| Compound | Space group | Theory | Mean atomic volume [Å³ per atom] | experiment |
|---|---|---|---|---|
| Rb2AgVS4 | Fddd | r2SCAN | 28.8 | volume = 28.16 Å³/atom (diffraction) |
| zinc indium sulfide (Zn₃In₂S₆) | P3m1, no. 156 | HSE06 | 21.8 | volume = 22.29 Å³/atom (diffraction) |
| Sn4As3 | R-3m | PBEsol | 24.7 | volume = 24.76 Å³/atom (diffraction) |
| Rb₂Zn₃Se₄O₁₂ | P2₁/c, no. 14 | r2SCANh | 17.6 | volume = 17.32 Å³/atom (293 K, diffraction) |
| C15 Mo₂Zr | Fd-3m, no. 227 | rev-vdW-DF2 | 18.1 | volume = 18.15 Å³/atom (diffraction) |
| NiPS3 | C2/m | PBE | 21.6 | - |
| KBH4 | P42/nmc | vdW-DF2 | 12.2 | volume = 12.01 Å³/atom (diffraction) |
| cerium sulfide (CeS) | Fm-3m, no. 225 | r2SCANh | 24.5 | volume = 24.11 Å³/atom (diffraction) |
| wurtzite BeO | P6₃mc, no. 186 | rev-vdW-DF2 | 7.0 | volume = 6.90 Å³/atom (diffraction) |
| zinc-blende GaP | F-43m | optB86b-vdW | 20.6 | volume = 20.24 Å³/atom (diffraction) |
| Mg₃SrSiN₄ | I4₁/a, no. 88 | BLYP | 13.0 | volume = 12.40 Å³/atom (293 K, diffraction) |
| zinc oxide (ZnO) | - | LAK | 12.2 | volume = 11.90 Å³/atom (293 K, diffraction) |
| osmium silicide (Os₂Si₃) | Pbcn, no. 60 | r2SCAN | 14.0 | volume = 13.74 Å³/atom (diffraction) |
| rutile-type MgH₂ | - | rVV10 | 10.2 | volume = 10.27 Å³/atom (diffraction) |
| eulytite (Bi₄Si₃O₁₂) | - | MS2 | 14.3 | volume = 14.32 Å³/atom (diffraction) |
| CePt2 | Fd-3m | HSE06 | 19.5 | - |